Within HSE06@PBE, MgZnO2 (#123) (+2% biaxial strain in the (001) plane) is found to have a calculated energy gap of 3.02 eV. Measurements on MgZnO2 (alloy, P63mc) find a band gap of 4.5 eV (film).

Within TPSS, InMnO3 (#194) (-2.4% biaxial strain in the (0001) plane, other dimensions held) (remark: not the ground state) is found to have a net magnetic moment μ of 0.74 Bohr magnetons per atom.